DFT results

CsAgF3 perovskite in I4/mcm, Cl substituting for F (6-fold site), 16.7% Cl | PBE | lattice parameter a: 6.853 angstrom | c-axis lattice parameter: 9.159 angstrom | average distance from the impurity site to the 2 nearest atoms: 2.407 angstrom | change in average atomic volume: 14.54 %
Li3AlGa2O6 in C2/m | HSE06@PBE | calculated band gap E_g: 6.28 eV
Ta2NbWC4 in P3m1 | PBEsol | density of electronic states g(E) within roughly 0.4 eV on either side of the Fermi level: 0.252 states/eV per atom
ZnCd₂WN₄ in Pc | PBEsol | average volume per atom: 14.1 Å^3/atom
gallium selenide, nanosheet | PBE | lattice parameter a: 3.819 angstrom | geometric thickness (center to center of the outermost atoms): 4.838 angstrom
γ-TiCu, (100) surface, 9.2 Å film | EAM (force field) | surface energy γ: 1.69 J m-2
B2 iron rhodium in Pm3̄m, (110) surface, 6.4 Å film | PBE | magnetic moment per atom: 2.12 Bohr magnetons per atom
manganese(II) sulfide in Fm3̄m | r2SCAN (remark: doubtful) | average volume per atom: 17.8 Å^3/atom [measured: MnS (F-43m): volume 21.95 Å³/atom (diffraction)]
PtNiSiGe in P2₁ | r2SCAN | average volume per atom: 14.3 Å^3/atom
SiO2 in I-4, (110) surface, 12.5 Å film | PBEsol | VBM depth below vacuum: 8.12 eV [measured: SiO2 (amorphous): ionisation energy 9.4 eV]
zinc selenide, (110) thin film, about 12 Å thick, with S for the outermost Se | WC | VBM depth below vacuum: 5.62 eV
PtBiTe in P2₁3, (001) surface, 6.8 Å film | PBEsol | E_vac − E_CBM: 4.28 eV
Y₃Sc₃FeSb₂ in Amm2 | LAK | calculated band gap E_g: 0.00 eV
Fe₃Co in Cmmm, (010) surface, 8.1 Å film | r2SCAN | density of electronic states g(E) within roughly 0.2 eV on either side of the Fermi level: 0.669 states/eV per atom | DOS spin polarization near E_F: -59.56 % | maximum spin magnetic moment on a single atom: 3.013 μ_B
InAl2GaAs3Sb in Cm, (010) surface, 6.2 Å film | r2SCAN | E_vac − E_CBM: 4.71 eV
YAlN₂ in R3m, (112̄0) surface, 3.4 Å film | PBEsol | VBM depth below vacuum: 3.33 eV
ZrTiGe2 in R-3m | revPBE | density of electronic states g(E) within roughly 0.2 eV on either side of the Fermi level: 0.264 states/eV per atom | mean Fermi velocity ⟨v_F⟩: 3.754 10⁵ m/s
PbCdTe2 in R-3m, (11-20) surface, 8.8 Å film | LDA | VBM depth below vacuum: 4.91 eV
Ag₃Al₄ in I4/mmm, neutral Agᵢ defect, 35-atom cell | PBEsol | maximum atomic displacement in the host lattice: 1.206 angstrom
fcc platinum | r2SCAN | average volume per atom: 15.3 Å^3/atom [measured: volume 15.09 Å³/atom (diffraction)]
La₃LuO₆ in Cm | PBE | calculated band gap E_g: 3.91 eV
WMo₂S₃Se₃ in Cm | PBE+D3(BJ) | harmonic mean of the directional hole effective masses: 0.745 m_e
Bi₅SbTe₉ in Cm, neutral Bi_{Te} defect (site 3 of 6), 30-atom cell, from the pure elements | PBE (remark: doubtful: it includes the strain energy of another functional's geometry) | formation enthalpy: 0.74 eV
Hf₃TiSe₈, Br_{Se} defect (site 1 of 4) in a sheet, 1 in 24 | PBEsol | lattice parameter a: 3.659 angstrom | lattice constant b: 12.67 angstrom | geometric thickness (center to center of the outermost atoms): 3.239 angstrom | average distance from the impurity site to the 3 nearest atoms: 2.765 angstrom | change in the in-plane area per atom: 0.193 %
SnGeSe₄ in P2/m | PBE+D3(BJ) | lattice parameter a: 5.915 angstrom | lattice constant b: 3.723 angstrom | c-axis lattice parameter: 6.467 angstrom | density ρ: 5.915 g/cm³ | mean nearest-neighbour distance: 2.620 angstrom | angle β between the conventional lattice vectors a and c: 90.04 deg
1T-HfS2 in P-3m1, sheet, 2 layers | SevenNet-0+D3(BJ) (machine-learned potential) | cleavage energy E_cl: 0.44 J m-2
SiSn in Cm, (010) surface, 8.4 Å film, hydrogen-capped | r2SCAN | surface energy γ relative to the bulk crystal and gas-phase H₂: 0.211 J m-2
orthorhombic iridium monosilicide, (001) surface, 12.6 Å film | PBEsol (remark: doubtful: it includes the strain energy of another functional's geometry) | surface energy γ: 2.42 J m-2
BaCd₂CTe in P3m1, (112̄0) surface, 8.8 Å film | PBE | E_vac − E_CBM: 3.19 eV
Cd₃ZnSe₄ in P4̄3m, Sb_{Se} defect, 1 in 16 | PBE+D3(BJ) (remark: doubtful: it includes the strain energy of another functional's geometry) | substitution energy E_sub: 2.33 eV
GeSiO₄ in C222₁, neutral Va_{Si} defect, 24-atom cell, from the pure elements | SevenNet-l3i5 (machine-learned potential) | formation enthalpy: 14.77 eV
MgZn₄Te₅ in R3m, (112̄0) surface, 6.5 Å film | PBEsol | surface energy γ: 0.35 J m-2